Simulation summary

## Sn4HfGe3 [P3m1]
PBE results
remark: doubtful: the gap is so narrow that the bands may be crossed or inverted
computed band gap: 0.05 eV

## WSSe, nanosheet, biaxial strain ε_∥ = -1.2%
HSE06@PBE results
computed band gap: 2.25 eV

## SiO2 (silica) [I4/mmm], +1.5% biaxial (001) strain at constant perpendicular cell length
HSE06@PBE results
computed band gap: 7.11 eV
lab value: unstrained SiO2 (phase not stated): band gap = 9.0 eV (300 K)

## TiW2NbSi4 [Pmm2], uniaxial strain ε = -1% along [010]
r2SCAN results
computed band gap: 0.00 eV

## TiO2 (titanium dioxide) [Fd-3m], under biaxial strain of +0.75% in the (001) plane
PBE results
computed band gap: 3.40 eV
lab value: unstrained TiO2 (phase not stated): band gap = 3.2 eV (pure)

## W2Mo2S3Se5 [P3m1], under biaxial strain of +1.6% in the (0001) plane
PBE+D3(BJ) results
computed band gap: 0.35 eV

## Ga2SeS [P-6m2]
revPBE+D3(BJ) results
computed band gap: 1.03 eV

## W2MoO9 [Cmmm]
HSE06@PBE results
computed band gap: 1.86 eV

## CsOs2O6 [Fd-3m], at 6 GPa
r2SCAN results
computed band gap: 0.00 eV
lab value: CsOs2O6 (β-pyrochlore, Fd-3m) at ambient pressure: band gap = 0 eV (a metal, no gap)

## TiNbO4 [I-4m2], uniaxial strain ε = -0.8% along [110]
PBEsol results
computed band gap: 0.00 eV

## WP (tungsten phosphide) [P63/mmc], 2.5 GPa, relaxed from the NiAs prototype
r2SCAN results
computed band gap: 0.00 eV
lab value: WP (Pnma) at ambient pressure: band gap = 0 eV (a metal, no gap)

## LaTiNO2 [Pmma]
PBEsol results
computed band gap: 0.74 eV

## SrSnHf2O6 [P4/mmm]
PBE results
computed band gap: 3.04 eV

## InAl3As4 [P-43m], +2.25% axial strain along [001] at fixed cross-section
PBE results
computed band gap: 0.96 eV

## cubic rubidium lead bromide
PBE results
computed band gap: 1.77 eV

## PbTiO2S [P4/mmm]
HSE06 results
computed band gap: 0.89 eV

## CoCu [P63/mmc]
WC results
computed band gap: 0.00 eV

## NiSi (nickel monosilicide) [P63/mmc], NiAs-type starting geometry
r2SCAN results
computed band gap: 0.00 eV
lab value: NiSi (Pnma): band gap = 0 eV (a metal, no gap)

## Sn2GeSi3N8 [Pm], under biaxial strain of +2.25% in the (001) plane
revPBE+D3(BJ) results
computed band gap: 2.07 eV

## CrFeAs2 [P-3m1]
optB88-vdW results
computed band gap: 0.00 eV

## B27-titanium monoboride, under biaxial strain of -0.5% in the (001) plane
PBE+rVV10L results
computed band gap: 0.00 eV
lab value: unstrained TiB (Pnma): band gap = 0 eV (a metal, no gap)

## BaSrTi2O6 (BST50) [Amm2], under biaxial strain of +1% in the (010) plane
HSE06 results
computed band gap: 3.50 eV
lab value: Ba0.5Sr0.5TiO3 (alloy, Pm-3m): optical gap = 3.96 eV (film)

## ZrHfO4 [P-4m2]
PBE results
computed band gap: 4.27 eV

## Pd2Ni3 [Immm], ferromagnetic configuration
r2SCAN results
computed band gap: 0.00 eV

## GeSi2C3 [P63mc], on the lattice of TiSi2C3
GLLB-SC results
computed band gap: 3.13 eV

## As2SiWO8 [Pm], cell parameters taken from Sb2SiWO8
LDA results
computed band gap: 1.71 eV

## Ca2VN3 [C2/c], at 6 GPa
B3LYP results
computed band gap: 3.23 eV

## ScCu2AlO4 [C2/m]
LDA results
computed band gap: 2.03 eV

## ScGe2SbTe5 [P3m1], +1.5% biaxial (0001) strain at constant perpendicular cell length
PBE results
computed band gap: 0.42 eV

## CSi3 [P3m1], +5.4% shear strain between [0001] and [1-100]
PBE results
computed band gap: 0.00 eV

## Nb2Mo2Se5S [Pm], under biaxial strain of +1.6% in the (001) plane
PBE results
computed band gap: 0.00 eV

## GeZrO4 [Cmmm]
HSE06 results
computed band gap: 3.10 eV